DFT results

Calculations on AuAsZr2O6 (space group P4/mmm, No. 123) with MACE-MPA-0 (machine-learned potential) yield a cell volume per atom of 13.7 Å³/atom.
Calculations on Ni2Cu3 (space group C2/m) with PET-MAD-S 1.6 (machine-learned potential) yield a cell volume per atom of 10.9 Å³/atom.
Calculations on TiTaW2Co12 (space group Amm2, No. 38) with LDA yield a DOS near EF (about ±0.4 eV) of 0.974 states/eV per atom.
Calculations on NbMoN2 (space group P-6m2) (on the lattice of HfMoN2) with r2SCAN yield a DOS near EF (about ±0.2 eV) of 0.491 states/eV per atom and a Fermi velocity averaged over the Fermi surface of 3.751 10⁵ m/s.
With MACE-MPA-0 (machine-learned potential), we obtain for Ti3Co3GeSi2 (space group P-62m) (-1.6% biaxial strain in the (0001) plane) a cell volume per atom of 13.1 Å³/atom.
Calculations on ordered Hg0.5Zn0.5S0.625Se0.375 (space group Cm, No. 8) with MACE-MPA-0 (machine-learned potential) yield a VRH shear modulus G of 19.34 GPa, a VRH Young's modulus of 51.71 GPa, a νH of 0.337, a longitudinal sound velocity vl (polycrystalline) of 3.582 km/s, a transverse acoustic velocity vT in polycrystalline form of 1.778 km/s and an elastic-constant Debye temperature TD of 203.8 K.
Calculations on wurtzite CdS ((11-20) in-plane biaxial strain of -1.2%) with PBEsol yield a theoretical minimum direct energy gap of 1.088 eV. In the lab, unstrained CdS (P63mc) shows a band gap of 2.42 eV.
With PET-OMat-S (machine-learned potential), we obtain for MnSiO4 (space group Cmmm, No. 65) (remark: not the ground state) a VRH shear modulus G of 123.1 GPa, a VRH Young's modulus of 314.9 GPa, a νH of 0.279, a longitudinal sound velocity vl (polycrystalline) of 9.333 km/s, a transverse acoustic velocity vT in polycrystalline form of 5.170 km/s and an elastic-constant Debye temperature TD of 829.5 K.
Calculations on Ti2WSi2Ge4 (space group C2) (+1.6% uniaxial strain along [010]) with PBEsol yield a cell volume per atom of 14.8 Å³/atom.
With RPBE, we obtain for LiCaPb2 (space group F-43m, No. 216) (remark: without LO-TO splitting) a top zone-centre optical mode of 186 cm^-1.
Calculations on PbZnSeTe (space group R3m) with PBEsol yield a cell volume per atom of 33.0 Å³/atom.
Calculations on ordered Cd0.5Zn0.5SnO3 (space group R3, No. 146) with PBEsol yield a theoretical minimum direct energy gap of 1.323 eV.
Calculations on ordered Mg0.5Zn0.5O (space group P3m1, No. 156) (-2.4% uniaxial deformation along [11-20], cell otherwise fixed) with HSE06@PBE yield a theoretical VBM–CBM gap of 3.49 eV. As measured, Mg0.5Zn0.5O (alloy) has a band gap of 4.5 eV (film, metastable solid solution).
Calculations on Ca2AgBiO4 (space group Pmc21, No. 26) with PBE yield a formation energy of -1.82 eV atom⁻¹.
Calculations on SiO2 (space group P212121, No. 19) ((100) in-plane biaxial strain of +0.75%) with non-SCC DFTB (tight binding) yield a cell volume per atom of 13.8 Å³/atom. Experimentally, unstrained SiO2 (P212121) has a volume of 15.57 Å³/atom (diffraction).
With PBEsol, we obtain for ordered Hf0.5Ti0.5MoSi2 (space group Pm, No. 6) a DOS near EF (about ±0.2 eV) of 0.679 states/eV per atom.
Calculations on SnPtCo2O4 (space group C2/m, No. 12) with PET-OMAD-S (machine-learned potential) yield a cell volume per atom of 10.8 Å³/atom.
With PBE+D3(BJ), we obtain for NbSSe (space group P3m1, No. 156) ((0001) in-plane biaxial strain of +1.6%) a unit-cell parameter a of 3.411 Å, a unit-cell edge length c of 23.51 Å, a mass density of 5.718 g/cc, an average nearest-neighbour interatomic distance of 2.528 Å, a minimum first-shell distance around S of 2.471 Å and a d_max from S to its first coordination shell of 2.490 Å.
Calculations on ThNi2Si2 (space group I4/mmm) with r2SCAN yield a formation energy of -0.86 eV atom⁻¹.
Calculations on HfTi2SiO8 (space group Pmm2, No. 25) with PW91 yield an electron effective mass of 0.81 m0.
With PBE0, we obtain for In2AlSb3 (space group P3m1, No. 156) (+2% [11-20] uniaxial strain) a theoretical VBM–CBM gap of 1.62 eV.
Calculations on ordered SnSe0.75S1.25 (space group Cm, No. 8) ((001) in-plane biaxial strain of +2.25%) with PBE+D3(BJ) yield a unit-cell parameter a of 13.21 Å, a b-axis length of 7.634 Å, a unit-cell edge length c of 5.754 Å, a mass density of 4.992 g/cc, an average nearest-neighbour interatomic distance of 2.645 Å and a minimum first-shell distance around Sn of 2.616 Å.
Calculations on RuNi3 (space group Pmmn) (+3.38% shear strain between [001] and [100]) with CHGNet 0.3.0 (machine-learned potential) yield a strain energy per atom of 1.986 meV per atom and a shearing stress of 1.693 GPa.
Calculations on metacinnabar (HgS) with MACE-MPA-0 (machine-learned potential) yield a bulk modulus of 48 GPa. Measurements on HgS (α (cinnabar), P3121) find a bulk modulus of 19.4 GPa (298 K).